{"compound": "Co₂Pt₂PdMn₂Ni", "space_group": "#12", "method": "DFT (PBEsol)", "bulk modulus B_0 [GPa]": 196}
{"compound": "beta-CuCNS", "space_group": "#186", "method": "r2SCAN meta-GGA", "mean atomic volume [Å³ per atom]": 17, "lab value": "CuCNS (Pbca): volume = 16.53 Å³/atom (diffraction)"}
{"compound": "K₂Ti₄O₉", "space_group": "#12", "method": "r2SCAN meta-GGA", "mean atomic volume [Å³ per atom]": 13}
{"compound": "La₂TaNbO₈", "space_group": "#5", "method": "vdW-DF-C09", "remark": "doubtful", "conduction-band effective mass [mₑ]": 2.98}